First-principles data

revTPSS run on IrSiTe in P2_1/c, (100) face, slab thickness = 5.8 Å finished: ionization potential (IP) = 5.21 eV
rev-vdW-DF2 run on TiTaTe in P4/nmm finished: calculated band gap E_g = 0.00 eV
MS-B86bl run on La2PdAl2 in C2/m, gallium substitutional on aluminum (4-fold site), 1 in every 12 substituted finished: D(E) averaged from about 0.4 eV below to about 0.4 eV above E_F = 0.779 states/eV per atom
DFT-HSE06 run on ordered CoGa0.2Al0.8 in P4/mmm, (110) face, slab thickness = 4.0 Å finished: calculated band gap E_g = 0.00 eV
CHGNet 0.3.0 (machine-learned potential) run on L10 NiFe in P4/mmm, (110) surface, 5.2 Å film finished: surface energy σ = 1.50 J/m2
TM run on CsRb2Ag3AsP in R3m finished: average electron effective mass = 0.28 m₀
r²SCAN+D3(BJ) run on SiBiSe3 in R-3, aluminum substitutional on silicon, 1 in every 6 substituted finished: lattice parameter along the a axis = 6.789 Å, cell length c = 20.40 Å, avg. dopant–NN distance (4 neighbors) = 2.397 Å, volume change per atom = -0.654 %
DFT-HSE06 run on Fr2Te3 in Cmc2_1 finished: ΔE_f = -0.80 eV atom⁻¹
DFT-r2SCAN run on ordered Hf0.25Zr0.75O2 in P422 (remark: doubtful) finished: directionally averaged hole effective mass (harmonic mean) = 1.407 m₀
MS0 run on MgCu5 in C2/m, (110) face, slab thickness = 10.0 Å (remark: doubtful: it includes the strain energy of another functional's geometry) finished: surface energy σ = 1.58 J/m2
DFT-HSE06 run on β-Li3TaO4, germanium substitutional on tantalum, 1 in every 4 substituted finished: calculated width of the largest electronic gap close to E_F = 3.540 eV, calculated HOMO-LUMO energy gap ΔE_HL = 2.095 eV, total magnetic moment per cell = 1 μ_B, maximum spin magnetic moment on a single atom = 0.480 μ_B; vs experiment: undoped Li3TaO4 (C2/c): smallest direct gap = 4.85 eV (diffuse reflectance)
DFT-r2SCAN run on Y5SbBi4 in I4/m finished: ΔE_f = -1.20 eV atom⁻¹